Calculated properties

With r²SCAN+rVV10, we obtain for CuPtMo2S6 (P-3m1) a volume of 17.4 A^3/atom.

Calculations on MgZrIrAl (No. 216) with HSE06 yield a calculated band gap Eg of 1.44 eV.

Calculations on Nb4In5Sn3 (No. 38) with r²SCAN yield a volume of 24.4 A^3/atom.

With HSE06, we obtain for Sr2SnI3 (No. 164) a calculated band gap Eg of 0.63 eV.

Calculations on gamma-cesium lead iodide (No. 62) with r²SCAN+rVV10 yield a bulk modulus B of 15 GPa. In experiments on it, the bulk modulus is 14 GPa (powder, synchrotron XRD in a diamond anvil cell).

Calculations on the BaPd5Bi3 (021) surface (No. 63) with r²SCAN yield a WF of 3.53 eV.

Calculations on GaTiN (No. 123) with r²SCAN yield a magnetic moment of 0.00 μ_B/atom.

Calculations on Cu4MoO5 (No. 82) with r²SCAN yield a heat of formation of -1.08 eV/atom.

Calculations on Sc2AlN3 (P-3m1) with r²SCAN yield a ρ of 4.25 g/cm^3, a ΔE vs. competing phases of 138 meV/atom and a crystal binding energy relative to isolated atoms of 6.19 eV/atom.

Calculations on Zr2(CN2)N2 (No. 14) with r²SCAN yield a ρ of 5.06 g/cm^3, a ΔE vs. competing phases of 91 meV/atom and a crystal binding energy relative to isolated atoms of 6.64 eV/atom.

With r²SCAN, we obtain for Ca2Fe3IrSi4 (No. 1) a heat of formation of -0.51 eV/atom.

With r²SCAN, we obtain for CaVO3 (No. 4) (remark: the magnetic order is undecided) a magnetic moment of 0.20 μ_B/atom.

With r²SCAN+U, we obtain for InVO3 (No. 5) a ΔE vs. competing phases of 29 meV/atom.

Calculations on LaBiZnO4 (P212121) with r²SCAN+rVV10 yield a calculated band gap Eg of 3.06 eV.

Calculations on SrZnO (No. 63) with r²SCAN yield a heat of formation of -1.95 eV/atom.

Calculations on CrNb5O6 (No. 123) with r²SCAN yield a max. atomic moment of 2.21 μ_B, a volume magnetization μ0M of 0.00 T, a magnitude of the spin polarization at the Fermi level of 0.00 % and an energy advantage of parallel spin alignment over the best alternative arrangement of -7.1 meV per magnetic atom.

With r²SCAN+DMFT at 600 K, paramagnetic, we obtain for Y2CoN2 (No. 139) (double counting: following, bands: r2scan, kelvin: 600) a gap in the paramagnetic DMFT spectral function of 0.0 eV, a DMFT long-time local moment along one axis in the paramagnetic state, maximum over sites of 0.81 μ_B and a maximum DMFT instantaneous local moment √⟨m_z²⟩ of 1.52 μ_B.

Calculations on Ga5RuO4 (C2/m) with r²SCAN yield a heat of formation of -1.44 eV/atom.

Calculations on CrIr (No. 187) with r²SCAN yield a magnetic moment of 0.00 μ_B/atom.

With r²SCAN, we obtain for FeCuC (R-3m) (remark: the magnetic order is undecided) a magnetic moment of 0.92 μ_B/atom.

Calculations on LaCeAl2O6 (No. 121) with r²SCAN yield a heat of formation of -3.59 eV/atom.

Calculations on iron digermanide (No. 225) with r²SCAN yield a max. atomic moment of 2.26 μ_B, a volume magnetization μ0M of 0.00 T, a magnitude of the spin polarization at the Fermi level of 0.00 % and an energy advantage of parallel spin alignment over the best alternative arrangement of -62 meV per magnetic atom. In the lab, FeGe2 (I4/mcm) shows an ordered moment of 1 μB (for Fe, 4.2 K, approximate).

With r²SCAN, we obtain for MgVBe2 (No. 11) a ρ of 2.98 g/cm^3, a ΔE vs. competing phases of 83 meV/atom, a crystal binding energy relative to isolated atoms of 3.60 eV/atom and a DOS(EF) of 0.41 per eV per atom.

With r²SCAN, we obtain for Na3(ClO4)(O2) (No. 111) a volume of 13.7 A^3/atom.

Calculations on CoPdGe (No. 62) with r²SCAN yield a ρ of 9.85 g/cm^3, a ΔE vs. competing phases of 94 meV/atom, a crystal binding energy relative to isolated atoms of 4.44 eV/atom and a DOS(EF) of 0.39 per eV per atom.

Calculations on TiP2S6 (No. 43) with HSE06 yield a calculated Eg^dir of 2.41 eV.

With r²SCAN, we obtain for Zr2CrMn2Pd13 (P-62m) (remark: the magnetic order is undecided) a magnetic moment of 0.24 μ_B/atom.

With r²SCAN+rVV10, we obtain for LaVP2 (C2/c) a magnetic moment of 0.00 μ_B/atom.

Calculations on ScOBr (R-3m) with r²SCAN+rVV10 yield a volume of 17.7 A^3/atom. Experimentally, ScOBr (Pmmn) has a volume of 20.36 Å³/atom (293 K, diffraction).

Calculations on defect chalcopyrite CdGa2Te4 (I-4) with HSEsol yield a heat of formation of -0.46 eV/atom.

With r²SCAN+U, we obtain for Ni7O8 (No. 225) a shear elastic modulus of 99 GPa and an elastic modulus (E) of 252 GPa.

Calculations on LaHf4Mo2 (P4/nmm) with r²SCAN (remark: the magnetic order is undecided) yield a max. atomic moment of 0.38 μ_B, a volume magnetization μ0M of 0.05 T, a magnitude of the spin polarization at the Fermi level of 7 % and an energy advantage of parallel spin alignment over the best alternative arrangement of 0.0 meV per magnetic atom.